[r2SCAN meta-GGA] stannite CdCu₂SiTe₄ (space group I-42m), -3% uniaxial strain along [100], other dimensions held (remark: without LO-TO splitting): top zone-centre optical mode = 364 cm^-1
[DFT (PBEsol)] tetragonal RaAg₂SiS₄ (space group I-42m) (remark: without LO-TO splitting): top zone-centre optical mode = 503 cm^-1
[DFT (PBEsol)] tetragonal ZnCdMn₂O₄ (space group I-42m), on the lattice of Mg2CdZnO4 (remark: without LO-TO splitting): top zone-centre optical mode = 514 cm^-1
[PBEsol+D3(BJ)] BrF5 (space group Cmc21), at 4.5 GPa (remark: without LO-TO splitting): top zone-centre optical mode = 673 cm^-1
[DFT (PBEsol)] monoclinic TiSiP₂ (space group Pm) (remark: without LO-TO splitting): top zone-centre optical mode = 506 cm^-1
[HSE06 hybrid DFT] orthorhombic silicon disulfide (SiS₂) (space group Ibam) (remark: without LO-TO splitting): top zone-centre optical mode = 624 cm^-1; vs experiment: SiS2 (bulk chain structure of edge-sharing tetrahedra, Ibam): highest zone-centre phonon 630 cm⁻¹ (Raman)
[r2SCAN meta-GGA] Bi3O4Br (space group P4/mmm) (remark: without LO-TO splitting): top zone-centre optical mode = 504 cm^-1
[GFN1-xTB (tight binding)] 3R-molybdenum diselenide (space group R3m), +1% uniaxial strain along [1-100] (remark: without LO-TO splitting): top zone-centre optical mode = 289 cm^-1; vs experiment: MoSe2 (bilayer, P63/mmc): highest zone-centre phonon 354 cm⁻¹ (few layers, 2 layers, 4 K, near-resonant Raman)
[HSE06 hybrid DFT] VSi (space group P213) (remark: without LO-TO splitting): top zone-centre optical mode = 481 cm^-1
[BEEF-vdW] 1T-palladium diselenide (remark: without LO-TO splitting): top zone-centre optical mode = 212 cm^-1; vs experiment: PdSe2 (orthorhombic puckered pentagonal layered, Pbca): highest zone-centre phonon 271.5 cm⁻¹ (300 K, Raman)
[r2SCAN+D3(BJ)] Bi2S2Te (space group C2/m), +1.5% uniaxial strain along [100], other dimensions held (remark: without LO-TO splitting): top zone-centre optical mode = 239 cm^-1
[HSE06 hybrid DFT] cubic ZrHf₃CN₃ (space group Pm-3m) (remark: without LO-TO splitting): top zone-centre optical mode = 583 cm^-1